We ran HSE06 on Cs$_2$SeI$_4$ [I4/mmm, No. 139] (ε$_{biax}$ = -1.2% in the (001) plane) and found that its lowest optical-branch frequency at the BZ center (negative for an imaginary mode) is 17.75 cm⁻¹. We ran PBEsol on BaZnAl3 [I4mm] and found that its average volume per atom is 22.0 Å3/atom. We ran r2SCAN on Hf3ZrGe4Sb4 [I4mm] (at 3 GPa) and found that its density of states N(E) averaged over approximately E$_F$ ± 0.4 eV is 0.312 states/eV per atom. We ran PBEsol on HfTa$_2$Zr$_3$N$_6$ [P-6m2, No. 187] (remark: doubtful) and found that its phonon-limited resistivity along the c axis at 300 K is 18.36 μΩ·cm. We ran OFR2 on SbTe$_5$ [P2/m, No. 10] (ε$_{biax}$ = +3% in the (001) plane) and found that its density of states N(E) averaged over approximately E$_F$ ± 0.2 eV is 0.466 states/eV per atom, its E$_{strain}$ is 6.663 meV/atom and its mean in-plane normal stress in the tension-positive convention is 1.137 GPa. When Sn$_3$SeTe$_2$ [Immm, No. 71] (at the lattice parameters of Pb$_3$SeTe$_2$) is calculated with r2SCAN (remark: doubtful: the gap is so narrow that the bands may be crossed or inverted), the theoretical E$_g$ is 0.11 eV. When Ba$_2$BiNbO$_6$ [R-3, No. 148] is calculated with r²SCAN+D3(BJ)-ATM, the total (electronic + ionic) dielectric constant is 256.4. When MgPtNiAl [F-43m, No. 216] is calculated with r2SCAN, the density of states N(E) averaged over approximately E$_F$ ± 0.2 eV is 0.482 states/eV per atom, the average Fermi velocity is 6.706 10⁵ m/s, the directionally averaged bare plasma frequency is 7.136 eV and the directionally averaged resistivity–mean free path product is 7.690 10⁻¹⁶ Ω m². When Ti$_2$Ru$_3$AgAl$_2$ [I-4m2, No. 119] is calculated with PBEsol, the average volume per atom is 14.1 Å3/atom. When NaCdP [P6$_3$/mmc, No. 194] is calculated with PET-OMat-S (machine-learned potential), the C$_{44}$ is 11.00 GPa, the VRH Poisson's ratio is 0.278, the longitudinal wave velocity of the polycrystalline aggregate is 3.609 km/s, the shear sound speed (polycrystalline) is 2.000 km/s and the Debye temperature derived from elastic moduli is 230.2 K. We ran HISS on TiCuAl$_2$ [P4/mmm, No. 123] and found that its average volume per atom is 14.5 Å3/atom. When MgCdZnTeO$_6$ [R3, No. 146] is calculated with HSE06 (remark: doubtful: it includes the strain energy of another functional's geometry), the enthalpy of formation is -1.54 eV/atom. When SnBiF$_5$ [C2/c, No. 15] is calculated with r2SCAN (remark: doubtful), the conduction-band effective mass is 0.58 m_0. We ran PBEsol on Nb$_2$Si$_3$C$_5$ [R3m, No. 160] and found that its enthalpy of formation is -0.01 eV/atom. We ran r2SCAN on Ge$_4$CuSSe$_4$ [R3m, No. 160] (remark: doubtful: it relaxed to a cell whose proportions differ from the given one's by over 8%) and found that its average volume per atom is 23.0 Å3/atom. When ordered Hg$_{0.8}$Cd$_{0.2}$S [R3m, No. 160] is calculated with PET-MAD-S 1.6 (machine-learned potential), the enthalpy of formation is -0.35 eV/atom. In experiments on VSi2 (P6222), the volume is 12.82 Å³/atom (diffraction). We ran LDA on C40 VSi$_2$ [P6$_2$22, No. 180] and found that its average volume per atom is 12.3 Å3/atom. We ran r2SCAN on W$_2$InGaO$_8$ [Imm2, No. 44] (pressure: 6 GPa) (remark: without LO-TO splitting) and found that its highest-frequency Γ mode without LO–TO splitting is 801 cm⁻¹. We ran PBEsol on Ba2Tl2O5 [Ima2] (+1.2% biaxial strain in the (001) plane) and found that its E$_{strain}$ is 2.146 meV/atom and its mean in-plane normal stress in the tension-positive convention is 1.582 GPa. When ZnSiN$_2$ [P3m1, No. 156] (-0.75% strain applied along the [11-20] axis) is calculated with r2SCAN, the average volume per atom is 10.4 Å3/atom. We ran HSE06 on Ba$_4$PtP [P2/m, No. 10] (ε$_{biax}$ = +0.5% in the (010) plane) and found that its average volume per atom is 49.2 Å3/atom. When Au$_3$In [Pmmn, No. 59] (ε$_{biax}$ = +1.5% in the (001) plane) is calculated with PBEsol (remark: without LO-TO splitting), the highest-frequency Γ mode without LO–TO splitting is 150 cm⁻¹. When In$_4$AlP$_4$As [Imm2, No. 44] is calculated with r²SCAN+SOC, the theoretical minimum vertical band gap is 1.192 eV. When Mg$_2$LaAg [F-43m, No. 216] is calculated with HSEsol, the density of states N(E) averaged over approximately E$_F$ ± 0.2 eV is 0.382 states/eV per atom and the average Fermi velocity is 4.186 10⁵ m/s.